1. C1 Ge1 Sn14 (space group F-43m): GFN1-xTB (tight binding) highest phonon frequency at q = 0 for the cell used in the calculation 464.6 1/cm, ΔE_mix vs. P-43m Sn7Ge and P-43m Sn7C 1.809 meV atom⁻¹
2. wurtzite GaAs (space group P63mc): PBE0@PBE theoretical band-gap energy 1.8 eV [observed: GaAs (phase not stated): band gap 1.4 eV (n+ layer, rounded value)]
3. Br1 Ca2 Cl5 Cs2 (space group I4/mmm): DFT-PBE hole conductivity effective mass (directional harmonic mean) 1.499 m0, G_Hill 12.96 GPa, E_VRH 32.80 GPa, highest phonon frequency at q = 0 for the cell used in the calculation 248.8 1/cm, isotropic Poisson ratio (VRH) 0.266, polycrystalline longitudinal sound velocity 3.690 km/s
4. alpha-tin(II) oxide (space group P4/nmm), free-standing 2D crystal, 1L nanosheet: DFT (LDA) (remark: doubtful: it includes the strain energy of another functional's geometry) formation energy -1.5 eV atom⁻¹
5. Ag1 Zr2 (space group I4/mmm), (001) slab, 11.9-Å-thick slab: DFT-r2SCAN vacuum work function 3.8 eV
6. Cd1 Na1 Sb1 (space group Pnma), (010) slab, 9.4-Å-thick slab: DFT-r2SCAN average nearest-neighbor distance 2.940 Å, slab thickness d between the centres of the outermost atoms 7.393 Å, minimum atomic pair distance r_min 2.788 Å
7. WSiC2 (space group Pmn21), (010) surface, 13.3 Å film: DFT-PBEsol vacuum work function 4.5 eV
8. Au (space group Fm-3m), (111) surface, 4.7 Å film: DFT-PBEsol vacuum work function 5.4 eV [observed: work function 5.31 eV ((111) face)]